Simulation summary

PtGeTe [P213], carriers: holes | a thermal average over PBEsol's bands (fitted to HSE06's, with spin-orbit coupling) | holes' conductivity mass on HSE06's bands 0.226 mₑ
ScZrRu2(111) [Fm-3m] | DFT-r2SCAN | surface energy 2.48 J/m2
CdNi2O4 [R-3m], double counting: following, bands: r2scan, kelvin: 600, wavelength: 5000 | r²SCAN+DMFT at 600 K with no U on the anions | paramagnet's gap in DMFT's optics 0.0 eV | reflectance at 5000 nm by DMFT 74 % | absorption coefficient at 5000 nm by DMFT 15.3 per μm | weight of the conductivity under 0.5 eV by DMFT, as a share of the bands' 40 % | solar absorptance of a flat surface by DMFT 71 % | daylight transmittance of a metal's 10 nm film by DMFT 51 %
PbTe3 [P4/mmm] | r²SCAN+rVV10 | bulk modulus 49 GPa
orthorhombic YFeO3 [Pnma] | r²SCAN+U | lowest optical vibration at Γ 98 cm⁻¹
BaSnV2O7 [Pc] | r²SCAN+rVV10 | net moment 0.00 μB/atom
La2Ni2O5 [C2/c] | r²SCAN+U | volume 12.7 Å³/atom
LiCu2Mn6Te9 [Imm2] | DFT-r2SCAN | density 5.02 g/cm³ | energy above competing phases 68 meV/atom | cohesive energy 3.19 eV/atom | states at Fermi level 0.35 per eV per atom
LiNi3B2 [P6222] | DFT-r2SCAN | bulk modulus 195 GPa
YPO4 [P6222], temperature: 300 | Boltzmann equation in PET-MAD, on a structure that the potential relaxed and DFT didn't | share of the lattice thermal conductivity that is tunnelling between modes at 300 K by the Boltzmann equation in a learned potential 11.02 % | share of the heat-carrying phonons' scattering that is by four-phonon collisions at 300 K by the Boltzmann equation in a learned potential 10.5 % | free path beyond which half of the heat is carried at 300 K by the Boltzmann equation in a learned potential 13.3 nm | lattice thermal conductivity along a at 300 K by the Boltzmann equation in a learned potential 2.60 W/(m K) | lattice thermal conductivity along b at 300 K by the Boltzmann equation in a learned potential 2.60 W/(m K) | lattice thermal conductivity along c at 300 K by the Boltzmann equation in a learned potential 4.42 W/(m K); vs observed: YPO4 (I41/amd): thermal conductivity 12.02 W/(m K) (polycrystal, 98% dense, 293 K, from thermal diffusivity and specific heat)
MgBeGeO4 [Pnma] | DFT-HSE06 | volume 9.2 Å³/atom
CuInTe2 [I-42d] | DD-r²SCANH with spin-orbit coupling | excess of the least direct gap over the band gap by DD-r2SCANH 0.00 eV